Calculated properties

Compound  Symmetry  System  Method  Remark  Result  measured
KIBr6  P-1, #2  neutral O interstitial defect, simulation box of 24 atoms  PBE0  -  calculated largest eigenvalue gap in the neighborhood of the Fermi level 3.496 eV; calculated energy gap between occupied and unoccupied states 3.496 eV  -
HfGeSiN4  Cm, #8  neutral antisite Ge on the Si sublattice (3-fold site), simulation box of 28 atoms  HSE  -  calculated largest eigenvalue gap in the neighborhood of the Fermi level 2.468 eV; calculated energy gap between occupied and unoccupied states 2.468 eV  -
InGa6P2As5  Cm, #8  neutral As vacancy (site 4 of 5), simulation box of 42 atoms  optB88-vdW  -  calculated largest eigenvalue gap in the neighborhood of the Fermi level 0.327 eV; calculated energy gap between occupied and unoccupied states 0.000 eV  -
MgPbSnS3  P3m1, #156  Ge incorporated on the Sn sublattice, 1 out of 4  PBE0-1/3+SOC  -  calculated largest eigenvalue gap in the neighborhood of the Fermi level 1.495 eV; calculated energy gap between occupied and unoccupied states 1.495 eV  -
ordered Cd0.125Zn0.875O  P3m1, #156  neutral interstitial O, simulation box of 48 atoms  HSE  -  calculated largest eigenvalue gap in the neighborhood of the Fermi level 1.846 eV; calculated energy gap between occupied and unoccupied states 1.846 eV  -
Al2TiO5  Cmc21, #36  Si incorporated on the Al sublattice (site 1 of 2), 1 out of 12  PBE0  -  calculated largest eigenvalue gap in the neighborhood of the Fermi level 3.742 eV; calculated energy gap between occupied and unoccupied states 1.813 eV; total spin moment per cell 1 Bohr magnetons; largest on-site spin moment 0.709 Bohr magnetons  -
monoclinic InNbO4  -  Mn incorporated on the In sublattice, 1 out of 4  HSE  doubtful  calculated largest eigenvalue gap in the neighborhood of the Fermi level 2.342 eV  -
Ba2BiTaO6  R-3  As substituting for Bi, 1 in 7  HSE  doubtful: the cell isn't fully relaxed  calculated largest eigenvalue gap in the neighborhood of the Fermi level 3.953 eV; calculated energy gap between occupied and unoccupied states 3.953 eV  Ba2BiTaO6 (R-3): band gap = 3.2 eV (film, 40 nm, optical absorption)
Bi3InSe6  Cm, #8  Ti incorporated on the Bi sublattice (site 2 of 3), 1 out of 9  r2SCAN0  doubtful  calculated largest eigenvalue gap in the neighborhood of the Fermi level 1.799 eV  Bi1.5In0.5Se3 (alloy, R-3m): band gap = 0.6 eV (film, optical)
β-BiTaO4  -  Lu incorporated on the Bi sublattice (site 2 of 2), 1 out of 4  r²SCAN  -  calculated largest eigenvalue gap in the neighborhood of the Fermi level 3.470 eV; calculated energy gap between occupied and unoccupied states 3.470 eV  undoped BiTaO4 (P-1): band gap = 2.77 eV (powder, UV-visible diffuse reflectance)
Y2Sc3InN6  Pmmm, #47  -  HSE  -  calculated largest eigenvalue gap in the neighborhood of the Fermi level 1.460 eV; calculated energy gap between occupied and unoccupied states 1.460 eV  -
TiSiO4  F-43m, #216  neutral antisite Si on the Ti sublattice, simulation box of 24 atoms  r2SCAN+rVV10  -  calculated largest eigenvalue gap in the neighborhood of the Fermi level 4.090 eV; calculated energy gap between occupied and unoccupied states 4.090 eV  -
InAl3P4  R3m  neutral Li interstitial, 32-atom cell  r²SCAN  -  calculated largest eigenvalue gap in the neighborhood of the Fermi level 1.515 eV; calculated energy gap between occupied and unoccupied states 0.000 eV  -
ordered Mg0.2Cd0.8S  I-4m2, #119  Se incorporated on the S sublattice (site 2 of 3), 1 out of 15  r2SCANh  -  calculated largest eigenvalue gap in the neighborhood of the Fermi level 2.367 eV; calculated energy gap between occupied and unoccupied states 2.367 eV  -
InAl2N2P  Cm, #8  -  HSE  -  calculated largest eigenvalue gap in the neighborhood of the Fermi level 0.989 eV; calculated energy gap between occupied and unoccupied states 0.989 eV  -
LiSrCrF6  P312  -  RS-DDH  -  calculated largest eigenvalue gap in the neighborhood of the Fermi level 8.880 eV; calculated energy gap between occupied and unoccupied states 8.880 eV; largest on-site spin moment 2.865 Bohr magnetons  -
trigonal Cs3Sb2Cl9  P-3m1, #164  -  DD-r2SCANH  -  calculated largest eigenvalue gap in the neighborhood of the Fermi level 3.915 eV; calculated energy gap between occupied and unoccupied states 3.915 eV  optical gap = 2.96 eV (powder, absorption edge)
Rb2TeO4  I4/mmm, #139  neutral Ar interstitial defect, simulation box of 35 atoms  B3PW91  -  calculated largest eigenvalue gap in the neighborhood of the Fermi level 3.175 eV; calculated energy gap between occupied and unoccupied states 3.175 eV  -
monoclinic As2Se3  -  Te incorporated on the Se sublattice (site 1 of 3), 1 out of 24  HSE06+D3(BJ)  -  calculated largest eigenvalue gap in the neighborhood of the Fermi level 1.526 eV; calculated energy gap between occupied and unoccupied states 1.526 eV  undoped As2Se3 (P21/c): band gap = 1.99 eV (single crystal, 10 K, electroabsorption)
Ga5AlP5Sb  Pmm2  N substituting for P (site 2 of 5), 1 in 20  DFT-LDA  -  calculated largest eigenvalue gap in the neighborhood of the Fermi level 0.303 eV; calculated energy gap between occupied and unoccupied states 0.303 eV  -
MgB7  C2/m, #12  Sn incorporated on the Mg sublattice (12-fold site), 1 out of 8  HSE  -  calculated largest eigenvalue gap in the neighborhood of the Fermi level 1.315 eV; calculated energy gap between occupied and unoccupied states 0.000 eV  undoped MgB7 (Imma): band gap = 1.9 eV (single crystal, UV-vis spectroscopy)
La2YLuO6  P21/c, #14  neutral Y vacancy, simulation box of 40 atoms  r²SCAN  -  calculated largest eigenvalue gap in the neighborhood of the Fermi level 4.328 eV; calculated energy gap between occupied and unoccupied states 0.000 eV  -
LiHSe  Cc, #9  -  HISS  -  calculated largest eigenvalue gap in the neighborhood of the Fermi level 4.258 eV; calculated energy gap between occupied and unoccupied states 4.258 eV  -
K2PbSeTe  P-1  -  DD-RSH-CAM  -  calculated largest eigenvalue gap in the neighborhood of the Fermi level 2.019 eV; calculated energy gap between occupied and unoccupied states 2.019 eV  -
Ga3AlP2Sb2  Amm2, #38  -  r2SCAN+SOC  -  calculated largest eigenvalue gap in the neighborhood of the Fermi level 0.421 eV; calculated energy gap between occupied and unoccupied states 0.421 eV  -
K2SrCr2O8  R-3m, #166  -  optB88-vdW  -  calculated largest eigenvalue gap in the neighborhood of the Fermi level 2.748 eV; calculated energy gap between occupied and unoccupied states 2.748 eV  -
SnGeSi4N8  I-4  -  evGW@r2SCAN  -  calculated largest eigenvalue gap in the neighborhood of the Fermi level 4.859 eV; calculated energy gap between occupied and unoccupied states 4.859 eV  -
BaLaCuS3  Pnma, #62  As incorporated on the S sublattice (site 1 of 3), 1 out of 24  HSEsol  -  calculated largest eigenvalue gap in the neighborhood of the Fermi level 1.023 eV; calculated energy gap between occupied and unoccupied states 0.663 eV; total spin moment per cell 0.999 Bohr magnetons; largest on-site spin moment 0.190 Bohr magnetons  -
tetragonal BaTiO3  P4mm, #99  -  HSE  -  calculated largest eigenvalue gap in the neighborhood of the Fermi level 3.321 eV; calculated energy gap between occupied and unoccupied states 3.321 eV  band gap = 3.1 eV (bulk)
ScAuO3  Cmmm, #65  Zn incorporated on the Au sublattice (site 2 of 2), 1 out of 6  HSE  -  calculated largest eigenvalue gap in the neighborhood of the Fermi level 0.918 eV; calculated energy gap between occupied and unoccupied states 0.807 eV; total spin moment per cell 1 Bohr magnetons; largest on-site spin moment 0.189 Bohr magnetons  -
BiAs3Se6  P21/m, #11  -  r²SCAN  -  calculated largest eigenvalue gap in the neighborhood of the Fermi level 0.663 eV; calculated energy gap between occupied and unoccupied states 0.663 eV  -
Be3ZnSe4  P-43m, #215  Bi incorporated on the Se sublattice, 1 out of 32  HSE  -  calculated largest eigenvalue gap in the neighborhood of the Fermi level 1.482 eV; calculated energy gap between occupied and unoccupied states 0.963 eV; total spin moment per cell 1 Bohr magnetons; largest on-site spin moment 0.186 Bohr magnetons  -